Computed values

Crystal & Space group & Case & Theory & Remark & Result & measured \\
\hline
triclinic NO2 & P-1 & external pressure of 1.5 GPa & r2SCAN+D3(BJ) & - & atomic volume 11.6 Å^3/atom & NO2 (P21/c) at ambient pressure: volume = 13.54 Å³/atom (228 K, diffraction) \\
monoclinic Pt2SnZrSe8 & C2/m & - & DFT (LDA) & doubtful: it includes the strain energy of another functional's geometry & relative energy vs. P2/m ordering -8.257 meV/atom & - \\
monoclinic BiIn2Ni2Pd2Sb & Pm & - & PET-OMat-S (machine-learned potential) & without LO-TO splitting & highest-frequency Γ mode without LO–TO splitting 220 cm⁻¹ & - \\
trigonal CoRhRu & P3m1 & - & TM & - & magnetic moment 0.66 μ_B/atom & - \\
orthorhombic Sc3LaSe6 & Imm2 & - & DFT-PBEsol & - & theoretical direct gap E_g,dir 0.574 eV & - \\
orthorhombic CrCaF5 & Immm & - & DFT-PBEsol & doubtful: it relaxed to a cell whose proportions differ from the given one's by over 8% & formation energy -3.18 eV per atom & - \\
rhombohedral As4SeS2 & R-3m & - & mBEEF & doubtful: it includes the strain energy of another functional's geometry & formation energy 0.01 eV per atom & - \\
hexagonal PdAg3Co12 & P-6m2 & - & TASK & - & magnetic moment 1.39 μ_B/atom & - \\